First-principles data

formula; space group; system; functional; computed minimum direct energy gap [eV]; experimental value
titanium orthosilicate; P-3m1; at 4 GPa; LDA; 3.231; -
GeSi2; P-3m1; -3.6% biaxial strain in the (0001) plane; HSE06; 1.725; -
aluminum nitride; F-43m; -; PBEsol; 4.081; AlN (F-43m): smallest direct gap 5.93 eV (film, spectroscopic ellipsometry)
Mg3SSeTe; P3m1; -; PBEsol; 1.308; -